FeCoPd2 (Fm-3m)
functional: BLYP
volume: 14.7 Å³ per atom

WO3 (P-421m)
functional: SevenNet-0 (machine-learned potential)
volume: 14.5 Å³ per atom
experiment: WO3 (P21/c): volume = 13.22 Å³/atom (diffraction)

KGeAsBr2 (P-6m2), at 1.5 GPa
functional: DFT-PBE
volume: 31.4 Å³ per atom

ordered Ga0.5Al0.5As0.5Sb0.5 (P3m1), -0.8% biaxial strain in the (0001) plane
functional: PET-OMat-S (machine-learned potential)
volume: 26.4 Å³ per atom

zinc-blende GaAs, +2% biaxial strain in the (110) plane
functional: GFN1-xTB (tight binding)
volume: 24.8 Å³ per atom
experiment: unstrained GaAs (F-43m): volume = 22.59 Å³/atom (diffraction)

SrSiP2 (P3m1)
functional: r2SCAN+rVV10
volume: 26.1 Å³ per atom

LiAgSe (P2_1), +1.5% biaxial strain in the (001) plane
functional: PET-OMat-S+D3(BJ) (machine-learned potential)
volume: 17.9 Å³ per atom

ordered In0.25Al0.75P (R3m)
functional: GFN1-xTB (tight binding)
volume: 22.7 Å³ per atom

pyrite-type OsSe2
functional: DFT-PBE
volume: 18.1 Å³ per atom
experiment: volume = 17.52 Å³/atom (diffraction)

Ba2ZrNbO6 (P4/mmm), -1% uniaxial strain along [100]
functional: DFT-PBE
volume: 14.5 Å³ per atom

NbIr6Ge6 (P6/mmm)
functional: DFT-PBEsol
volume: 15.4 Å³ per atom

ordered Mg0.5Zn0.5O (P3m1), -0.75% uniaxial strain along [0001]
functional: DFT-PBEsol
volume: 11.8 Å³ per atom